Crystal  Space group  Case  expt.  Functional  Result
RbLaIrO4  I4mm  -  -  SevenNet-l3i5 (machine-learned potential)  atomic volume 15 Å³ per atom
NaNbS2  P63/mmc  -  volume 17.81 Å³/atom (diffraction)  CHGNet 0.3.0 (machine-learned potential)  atomic volume 18 Å³ per atom
ordered GaTe0.5Se0.5  P-6m2  -  -  MACE-MPA-0+D3(BJ) (machine-learned potential)  elastic stiffness constant C44 13.38 GPa
ordered Li3P0.5As0.5  P-6m2  +1.5% biaxial strain in the (10-10) plane  -  PBE  atomic volume 16 Å³ per atom